Computed values

PET-OMat-S (machine-learned potential) run on Sn3N4 [I-43d] finished: transverse speed of sound in a polycrystal = 2.617 km/s, elastic Debye temperature = 350.3 K
DFT-PBE run on gallium mononitride [P6_3/mmc] finished: transverse speed of sound in a polycrystal = 3.678 km/s, elastic Debye temperature = 536.0 K; vs experimental value: GaN (P63mc): transverse speed of sound = 4.444 km/s (single crystal, average of measured single-crystal elastic constants), Debye temperature = 600 K (298 K)
DFT-PBEsol run on CdZn3SeTe3 [Pmm2] finished: transverse speed of sound in a polycrystal = 1.947 km/s, elastic Debye temperature = 213.7 K
SevenNet-l3i5 (machine-learned potential) run on HfZr2TiN4 [Cm] finished: transverse speed of sound in a polycrystal = 3.933 km/s, elastic Debye temperature = 577.4 K
DFT (LDA) run on B1 lead monotelluride finished: transverse speed of sound in a polycrystal = 1.860 km/s, elastic Debye temperature = 193.1 K; vs experimental value: transverse speed of sound = 1610 m/s, or 1.61 km/s (300 K, ultrasonic pulse-echo), Debye temperature = 130 K (calorimetric)
PBE+D3(BJ) run on InAlAsSb [Pmm2] finished: transverse speed of sound in a polycrystal = 2.390 km/s, elastic Debye temperature = 258.7 K
DFT-PBEsol run on B1 hafnium(III) nitride finished: transverse speed of sound in a polycrystal = 3.473 km/s, elastic Debye temperature = 511.7 K; vs experimental value: Debye temperature = 421 K (calorimetric)
DFT (LDA) run on Al2SbAs [P-4m2] finished: transverse speed of sound in a polycrystal = 2.913 km/s, elastic Debye temperature = 329.0 K
PET-OMAD-S (machine-learned potential) run on wurtzite indium monophosphide finished: transverse speed of sound in a polycrystal = 2.506 km/s, elastic Debye temperature = 283.3 K; vs experimental value: InP (F-43m): Debye temperature = 425 K (quoted as acoustic-phonon Debye temperature, approximate); InP (zincblende, F-43m): transverse speed of sound = 3.1 km/s (300 K)
DFT-r2SCAN run on C40 tantalum disilicide finished: transverse speed of sound in a polycrystal = 4.151 km/s, elastic Debye temperature = 559.8 K; vs experimental value: Debye temperature = 465 K (calorimetric, low-temperature specific heat)
DFT-PBEsol run on Al4SbAs3 [Pmm2] finished: transverse speed of sound in a polycrystal = 3.057 km/s, elastic Debye temperature = 349.2 K
EDIP (force field) run on R8 Si [R-3] (remark: doubtful: it relaxed to a cell whose proportions differ from the given one's by over 8%) finished: transverse speed of sound in a polycrystal = 2.213 km/s, elastic Debye temperature = 283.5 K; vs experimental value: Si (Fd-3m): transverse speed of sound = 5.39 km/s (single crystal); Si (phase not stated): Debye temperature = 645 K (low temperature limit)